DFT results

When ordered Mo<sub>0.875</sub>W<sub>0.125</sub> in Im-3m, no. 229 is calculated with GGA-PBEsol, the lattice parameter along the a axis is 6.263 Å.
We ran r2SCAN meta-GGA on LaRhGe<sub>3</sub> in I4mm, no. 107 and found that its lattice parameter along the a axis is 4.433 Å, its cell length c is 10.09 Å, its density is 7.696 g cm⁻³, its average nearest-neighbor distance ⟨d<sub>NN</sub>⟩ is 2.589 Å and its minimum atomic pair distance r<sub>min</sub> is 2.409 Å. Measurements on it find a = 4.423 Å (single crystal, 300 K, single-crystal X-ray diffraction).
When InGa4Al3As8 in Pm is calculated with GGA-PBEsol, the lattice parameter along the a axis is 6.998 Å, the b-axis lattice constant is 4.043 Å, the cell length c is 13.42 Å, the density is 4.769 g cm⁻³, the average nearest-neighbor distance ⟨d<sub>NN</sub>⟩ is 2.458 Å and the lattice angle β of the conventional cell is 100.1 °.
When HfZr3O8 in P-4m2 is calculated with GGA-PBE, the lattice parameter along the a axis is 3.614 Å, the cell length c is 10.54 Å, the density is 7.001 g cm⁻³, the average nearest-neighbor distance ⟨d<sub>NN</sub>⟩ is 2.076 Å and the average distance d<sub>avg</sub> from Zr to the 4 nearest atoms is 2.078 Å.
We ran DFT-LDA on a Hf<sub>W</sub> center in WMo<sub>2</sub>C<sub>3</sub> in P-6m2, no. 187 (1/4 substitution) and found that its lattice parameter along the a axis is 2.897 Å, its cell length c is 8.425 Å, its average bond length at the dopant site (6 nearest neighbors) is 2.251 Å and its lattice volume change on a per-atom basis is 1.587 %.
When chalcopyrite AgAlSe<sub>2</sub> is calculated with GGA-PBEsol, the lattice parameter along the a axis is 5.909 Å, the cell length c is 11.04 Å, the density is 5.044 g cm⁻³, the average nearest-neighbor distance ⟨d<sub>NN</sub>⟩ is 2.456 Å and the average distance d<sub>avg</sub> from Se to the 4 nearest atoms is 2.508 Å. Experimentally, it has a = 5.96, c = 10.76 Å (chalcopyrite, 298 K) and a density of 5.07 g/cm³ (chalcopyrite, X-ray).
We ran GGA-PBE on a Ga<sub>Si</sub> center (site 2 of 2) in ordered Mg<sub>0.5</sub>Zn<sub>0.5</sub>SiO<sub>3</sub> in R3, no. 146 (dopant: Ga, 7.14%) and found that its lattice parameter along the a axis is 4.818 Å, its cell length c is 13.86 Å, its average bond length at the dopant site (6 nearest neighbors) is 1.988 Å and its lattice volume change on a per-atom basis is 1.007 %.
We ran r2SCAN meta-GGA on Ge substituting for In in wurtzite InP in P63mc (1 in 18) and found that its lattice parameter along the a axis is 4.172 Å, its cell length c is 6.803 Å, its average bond length at the dopant site (4 nearest neighbors) is 2.426 Å and its lattice volume change on a per-atom basis is -0.464 %.
When CuNbO<sub>3</sub> in R-3c, no. 167 is calculated with GGA-PBEsol, the lattice parameter along the a axis is 5.153 Å, the cell length c is 14.22 Å, the density is 6.231 g cm⁻³, the average nearest-neighbor distance ⟨d<sub>NN</sub>⟩ is 1.973 Å and the minimum atomic pair distance r<sub>min</sub> is 1.966 Å.
When a slab model of the (001) surface of NbH (film thickness ~8 Å) is calculated with GGA-PBEsol, the lattice parameter along the a axis is 3.159 Å and the distance between the outermost atomic planes is 6.104 Å.
We ran GGA-PBE on a Te<sub>P</sub> center (site 6 of 8) in GaAl<sub>2</sub>BP<sub>4</sub> in Pm, no. 6 (1/16 substitution) and found that its lattice parameter along the a axis is 7.555 Å, its b-axis lattice constant is 3.767 Å, its cell length c is 10.55 Å, its d<sub>avg</sub> (doped site to nearest atom) is 2.311 Å and its lattice volume change on a per-atom basis is 2.183 %.
We ran GGA-PBEsol on a W<sub>Ta</sub> center in ordered LiTa<sub>0.5</sub>Nb<sub>0.5</sub>O<sub>3</sub> in R3, no. 146 (1/4 substitution) and found that its lattice parameter along the a axis is 5.142 Å, its cell length c is 13.76 Å, its average bond length at the dopant site (6 nearest neighbors) is 1.941 Å and its lattice volume change on a per-atom basis is -0.123 %.
When Pt3Ni4 in C2/m is calculated with GGA-PBE, the lattice parameter along the a axis is 11.41 Å, the b-axis lattice constant is 2.695 Å, the cell length c is 6.411 Å, the density is 14.76 g cm⁻³, the average nearest-neighbor distance ⟨d<sub>NN</sub>⟩ is 2.534 Å and the lattice angle β of the conventional cell is 110.6 °.
When a Pb<sub>Ge</sub> center (4-fold site) in CaBe<sub>2</sub>Ge<sub>2</sub> in Cmme, no. 67 (1/12 substitution) is calculated with GGA-PBE, the lattice parameter along the a axis is 5.781 Å, the b-axis lattice constant is 5.774 Å, the cell length c is 9.905 Å, the average bond length at the dopant site (4 nearest neighbors) is 2.576 Å and the lattice volume change on a per-atom basis is 3.037 %.
We ran GGA-PBEsol on a Mn<sub>Fe</sub> center in FePd in R-3m, no. 166 (1/16 substitution) and found that its lattice parameter along the a axis is 2.677 Å, its cell length c is 12.86 Å, its average bond length at the dopant site (12 nearest neighbors) is 2.689 Å and its lattice volume change on a per-atom basis is 0.497 %.
We ran GGA-PBE on ordered AlP<sub>0.5</sub>As<sub>0.5</sub> in P-4m2, no. 115 and found that its lattice parameter along the a axis is 3.978 Å, its cell length c is 11.23 Å, its density is 2.988 g cm⁻³, its average nearest-neighbor distance ⟨d<sub>NN</sub>⟩ is 2.427 Å and its minimum atomic pair distance r<sub>min</sub> is 2.404 Å.